Calculated properties

| compound | space group | expt. | functional | remark | result |
|---|---|---|---|---|---|
| Ge$_{4}$Se$_{3}$S | P$\bar{1}$ | - | r2SCAN+rVV10 | - | gap slope with pressure -58.5 meV/GPa; theoretical gap slope with log volume 1.51 eV; theoretical least direct gap slope with log volume 1.51 eV; hydrostatic bulk modulus 25.9 GPa |
| gold oxychloride | R$\bar{3}$ | - | r2SCAN | - | gap slope with pressure 45.9 meV/GPa; theoretical gap slope with log volume -2.47 eV; theoretical least direct gap slope with log volume -2.72 eV; hydrostatic bulk modulus 53.8 GPa |
| BaCu$_{2}$Te$_{2}$O$_{6}$Cl$_{2}$ | P2$_{1}$ | - | r2SCAN | - | gap slope with pressure -41.3 meV/GPa; theoretical gap slope with log volume 1.79 eV; theoretical least direct gap slope with log volume 1.97 eV; log moment slope with log volume 0.12; hydrostatic bulk modulus 43.3 GPa |
| Al$_{3}$NaCs$_{2}$F$_{12}$ | R$\bar{3}$m | - | r2SCAN | - | gap slope with pressure 117 meV/GPa; theoretical gap slope with log volume -6.10 eV; theoretical least direct gap slope with log volume -6.37 eV; hydrostatic bulk modulus 52.2 GPa |
| HoKRb$_{2}$F$_{6}$ | P2$_{1}$/c | - | r2SCAN | 4f levels left out | gap slope with pressure 136 meV/GPa; theoretical gap slope with log volume -4.74 eV; theoretical least direct gap slope with log volume -4.87 eV; hydrostatic bulk modulus 35.0 GPa |
| Cu$_{2}$Pt(NH$_{3}$)$_{2}$(CN)$_{6}$ | P$\bar{3}$m1 | - | r2SCAN+rVV10 | - | gap slope with pressure 70.0 meV/GPa; theoretical gap slope with log volume -1.27 eV; theoretical least direct gap slope with log volume -1.27 eV; hydrostatic bulk modulus 18.2 GPa |
| normal spinel magnesium orthotitanate | - | bulk modulus 148 GPa (cubic inverse spinel, powder, 300 K, high-pressure XRD) | r2SCAN | - | gap slope with pressure 14.8 meV/GPa; theoretical gap slope with log volume -2.48 eV; theoretical least direct gap slope with log volume -3.05 eV; hydrostatic bulk modulus 167 GPa |
| Zn$_{2}$ScO$_{6}$P | C2/c | - | r2SCAN | - | gap slope with pressure 28.2 meV/GPa; theoretical gap slope with log volume -3.39 eV; theoretical least direct gap slope with log volume -3.39 eV; hydrostatic bulk modulus 120 GPa |
| NbSr$_{3}$NaO$_{6}$ | R$\bar{3}$c | - | r2SCAN | - | gap slope with pressure 7.9 meV/GPa; theoretical gap slope with log volume -0.80 eV; theoretical least direct gap slope with log volume -0.80 eV; hydrostatic bulk modulus 101 GPa |
| C$_{12}$H$_{10}$Eu$_{2}$O$_{16}$ | P$\bar{1}$ | - | r2SCAN+rVV10 | - | gap slope with pressure 52.4 meV/GPa; theoretical gap slope with log volume -1.88 eV; theoretical least direct gap slope with log volume -2.02 eV; log moment slope with log volume 0.08; hydrostatic bulk modulus 36.0 GPa |
| Pt$_{4}$Zr$_{2}$HfSb$_{4}$ | I$\bar{4}$2m | - | r2SCAN | - | gap slope with pressure 29.4 meV/GPa; theoretical gap slope with log volume -3.67 eV; theoretical least direct gap slope with log volume -3.29 eV; hydrostatic bulk modulus 125 GPa |
| Bi$_{2}$TlO$_{4}$Br | P4/mmm | - | r2SCAN | - | gap slope with pressure -36.1 meV/GPa; theoretical gap slope with log volume 2.35 eV; theoretical least direct gap slope with log volume 1.47 eV; hydrostatic bulk modulus 65.1 GPa |